Simulation summary

1. CaHgGeSe3 (P-6): DFT-LDA m_e* 1.45 m_0
2. AuNbZrLi (Pmm2): SevenNet-l3i5 (machine-learned potential) lowest q = 0 optical phonon frequency ν_opt (minus sign if imaginary) 15.98 1/cm
3. Ga3SbAs2 (P3m1): DFT-LDA (remark: doubtful: it includes the strain energy of another functional's geometry) enthalpy of formation -0.24 eV atom⁻¹
4. NaCl-type strontium telluride, -1.6% biaxial strain in the (001) plane: GW (G₀W₀@PBE) calculated minimum direct energy gap 3.373 eV [measured: unstrained SrTe (Fm-3m): smallest direct gap 3.6 eV (optical spectroscopy)]